HSEsol predicts that vacancy-ordered double perovskite Rb2TeCl6 (space group Fm-3m) has a calculated lowest direct bandgap of 3.50 eV, a calculated electronic band gap Eg with SOC included of 3.14 eV, a mass density of 3.17 g/cc and a ΔE vs. competing phases of -65 meV atom⁻¹. As measured, it has an optical gap of 2.38 eV (300 K, diffuse reflectance) and a density of 3.16 g/cm³ (K2PtCl6 type, 298 K, under carbon tetrachloride, pycnometry).

r²SCAN+rVV10 predicts that Rb2ZrBr6 (space group Fm-3m) has a mass density of 4.14 g/cc, a ΔE vs. competing phases of -78 meV atom⁻¹ and an E_coh of 3.70 eV per atom.

GGA-PBE predicts that AlTlS2 (space group C2/c, No. 15) has a formation energy of -0.89 eV per atom.

r²SCAN+rVV10 gives SrLuCuS3 (space group Cmcm) a magnetic moment of 0.00 μB per atom.

GGA-PBE gives high-pressure lithium cobalt phosphate a magnetic moment of 0.00 μB per atom. In experiments on LiCoPO4 (olivine, orthorhombic, Pnma), the saturation moment per atom is 0.5143 μB (along b, pulsed-field magnetization).

r²SCAN+U fit to orders gives WMn3O6 (space group R3, No. 146) (transition: Curie) a Curie-Weiss temperature from energy mapping of -179 K.

r²SCAN gives BeUN2 (space group Cmcm) a maximum magnetic moment on an individual atom of 1.47 μB, a saturation magnetic polarisation Js of 0.00 T, a Fermi-level spin polarization magnitude of 0.0 % and a lowest energy among non-FM spin configurations, referenced to FM of -20 meV per magnetic atom.

HSE06 gives BiLu2O2 (space group I4/mmm, No. 139) a mass density of 10.21 g/cc.

r²SCAN+U predicts that Fe3Na4O7 (space group C2, No. 5) has an average volume per atom of 14.6 Å^3/atom.

HSE06 predicts that AlBeBO4 (space group R3, No. 146) has a calculated energy band gap of 7.72 eV.

HSE06 predicts that InLiP2Se6 (space group C2, No. 5) has a calculated energy band gap of 1.97 eV.

r²SCAN predicts that Co6Ga2Se7S2 (space group F222) has a formation energy of -0.44 eV per atom.